Sc2PbTiO6 (space group R3), under biaxial strain of +2.4% in the (0001) plane by DFT (r2SCAN) (remark: without LO-TO splitting) → highest zone-center phonon 654 cm⁻¹
Sr3InO (space group Pm-3m), under biaxial strain of +1% in the (001) plane by HSE03 (remark: without LO-TO splitting) → highest zone-center phonon 237 cm⁻¹
Ti3Al (space group Pmmn) by PET-OMAD-S (machine-learned potential) (remark: without LO-TO splitting) → highest zone-center phonon 332 cm⁻¹
cubic CaSiO3 perovskite (space group Pm-3m), +4.5% (110) biaxial strain, out-of-plane dimension fixed by CHGNet 0.3.0+D3(BJ) (machine-learned potential) (remark: without LO-TO splitting) → highest zone-center phonon 633 cm⁻¹
TlCdRhI6 (space group P312) by DFT-PBEsol (remark: without LO-TO splitting) → highest zone-center phonon 206 cm⁻¹
La3Bi6SbAs2 (space group C2/m), under biaxial strain of +1% in the (010) plane by DFT-PBEsol (remark: without LO-TO splitting) → highest zone-center phonon 141 cm⁻¹
Zn2GeO4 (space group I-42m) by DFT-PBEsol (remark: without LO-TO splitting) → highest zone-center phonon 728 cm⁻¹; vs experiment: Zn2GeO4 (R-3): highest zone-centre phonon = 802 cm⁻¹ (micro-Raman)
TiIrAl (space group P-62m) by MACE-MPA-0 (machine-learned potential) (remark: without LO-TO splitting) → highest zone-center phonon 331 cm⁻¹
Cd2SnPbGe2P2As2 (space group P1), under biaxial strain of -0.8% in the (100) plane by DFT (r2SCAN) (remark: without LO-TO splitting) → highest zone-center phonon 320 cm⁻¹
HfTeHBr (space group R3m) by rVV10 (remark: without LO-TO splitting) → highest zone-center phonon 1015 cm⁻¹
BaFeZnF6 (space group P312) by DFT-PBEsol (remark: without LO-TO splitting) → highest zone-center phonon 419 cm⁻¹
TaNbGe2Si2 (space group Amm2) by DFT-PBEsol (remark: without LO-TO splitting) → highest zone-center phonon 312 cm⁻¹
SrCd3O4 (space group Pm-3m), keeping the Cd3HgO4 lattice by hybrid DFT (HSE06) (remark: without LO-TO splitting) → highest zone-center phonon 479 cm⁻¹
Ba2Sr2P2O (space group I4/mmm) by DFT-PBEsol (remark: without LO-TO splitting) → highest zone-center phonon 341 cm⁻¹
spinel Ni2GeO4, under biaxial strain of -2% in the (001) plane by PET-OMat-S (machine-learned potential) (remark: without LO-TO splitting) → highest zone-center phonon 731 cm⁻¹
γ-GaSe (space group R3m), under uniaxial strain of +1% in the [1-100] direction by rVV10 (remark: without LO-TO splitting) → highest zone-center phonon 285 cm⁻¹; vs experiment: unstrained GaSe (γ, R3m): highest zone-centre phonon = 307.4 cm⁻¹ (single crystal, 298 K, A1 mode, Raman scattering)
SrNi4O8 (space group R-3m) by DFT-PBEsol (remark: without LO-TO splitting) → highest zone-center phonon 598 cm⁻¹
LiInSn2O6 (space group R3) by SevenNet-0+D3(BJ) (machine-learned potential) (remark: without LO-TO splitting) → highest zone-center phonon 662 cm⁻¹
cubic TiC by DFT (r2SCAN) (remark: without LO-TO splitting) → highest zone-center phonon 509 cm⁻¹
Zr4RuAlC2 (space group P-6m2) by PET-OMat-S (machine-learned potential) (remark: without LO-TO splitting) → highest zone-center phonon 526 cm⁻¹
Pb3SnS4 (space group C2/m), under biaxial strain of +1.5% in the (001) plane by DFT (r2SCAN) (remark: without LO-TO splitting) → highest zone-center phonon 230 cm⁻¹
CO2 (space group R-3c) by rVV10 (remark: without LO-TO splitting) → highest zone-center phonon 2312 cm⁻¹; vs experiment: CO2 (alpha-CO2 (cubic), Pa-3): highest zone-centre phonon = 2344 cm⁻¹ (film, 65 K, infrared transmission spectroscopy)
GeIn2S2Te2 (space group R3m), keeping the SnIn2S2Te2 lattice by rVV10 (remark: without LO-TO splitting) → highest zone-center phonon 204 cm⁻¹
Sr2Bi2O2Te3 (space group C2/m) by DFT-PBEsol (remark: without LO-TO splitting) → highest zone-center phonon 492 cm⁻¹